Formula  Space group  experiment  Functional  Remark  Formation energy [eV per atom]
C15 Ir$_2$Gd  -  formation enthalpy -210 kJ/mol (powder, direct synthesis calorimetry)  MACE-MPA-0 (a learned potential that was trained on PBE), at its own relaxed structure and not DFT's  -  -0.78
chalcopyrite InLiTe$_2$  -  -  vdW-DF2  -  -0.69
beta-MnB  -  formation enthalpy -75.3 kJ/mol, or -0.39 eV/atom (orthorhombic, 298.15 K)  r²SCAN+rVV10  -  -0.50
AlB2-type ZrB$_2$  -  formation enthalpy -292.9 kJ/mol (298 K, vapour pressure)  MACE-MPA-0 (a learned potential that was trained on PBE), at its own relaxed structure and not DFT's  -  -1.00
hexagonal Ga$_3$SmK$_3$B$_{12}$S$_{12}$I  P6$_3$22, #182  -  r²SCAN-L  -  -0.90
wurtzite MgTe  -  formation enthalpy -208 kJ/mol (powder, tabulated experimental enthalpy)  r²SCAN, corrected for spin-orbit coupling  -  -1.05
Ag7PbP3S12  P21/c  -  DFT-PBEsol  -  -0.23
post-perovskite PtCaO$_3$  -  -  DFT-r2SCAN  -  -1.79
chalcopyrite ZnSiP$_2$  I-42d, #122  formation enthalpy -123.9 kJ/mol  PBE+D3  -  -0.32
sigma-AlTa$_2$  P4$_2$/mnm, #136  formation enthalpy -0.118 eV/atom (298 K, Knudsen effusion mass spectrometry)  DFT-r2SCAN  -  -0.30
monoclinic KB$_3$O$_5$  P2$_1$/c, #14  K2B6O10 (phase not stated): formation enthalpy -1107.4 kcal/mol (polycrystal, 298 K, solution calorimetry)  r²SCAN+rVV10  -  -2.61
α-Sb$_2$Te$_3$  -  formation enthalpy -56.5 kJ/mol (rhombohedral, 298 K)  MS2  -  -0.11
tetragonal Sn$_2$ZnSr$_2$OS$_6$  P-42$_1$m, #113  -  DFT-r2SCAN  -  -1.41
InI  Cmcm  formation enthalpy -116.3 kJ/mol (298 K)  HSE06+D3  -  -0.49
triclinic niobium iodide NbI$_5$  P-1, #2  NbI5 (phase not stated): formation enthalpy -268.6 kJ/mol (298 K)  r²SCANh  -  -0.56
Mg7Si4O14(OH)2  C2  -  r²SCAN0  -  -2.89
wurtzite InN  -  formation enthalpy -4.8 kcal/mol (298 K)  RPBE  -  0.24
Ag5SbS4  Cmc21  -  DFT (LDA)  it relaxed far from the starting structure  -0.10
scheelite-type MoSrO$_4$  I4$_1$/a, #88  formation enthalpy -1561.1 kJ/mol (298 K)  HSE06+D3  -  -2.58
LiZnN  F-43m  formation enthalpy -137 kJ/mol (powder, high-temperature oxide melt drop solution calorimetry)  rVV10  -  -0.34
C15 Ir$_2$Y  -  formation enthalpy -178 kJ/mol, or -0.616 eV per atom (give or take 0.029, by direct-synthesis calorimetry)  DFT-PBE  -  -0.81
rock-salt MnO  Fm-3m  formation enthalpy -385.2 kJ/mol (powder, tabulated thermochemical value)  BLYP  -  -1.38
MnSn2  I4/mcm  formation enthalpy -27.4 kJ/mol, or -0.0947 eV/atom (tetragonal, 298 K)  r²SCANh  -  0.06
NaI  Fm-3m  formation enthalpy -288 kJ/mol (298 K)  DFT-PBEsol  -  -1.26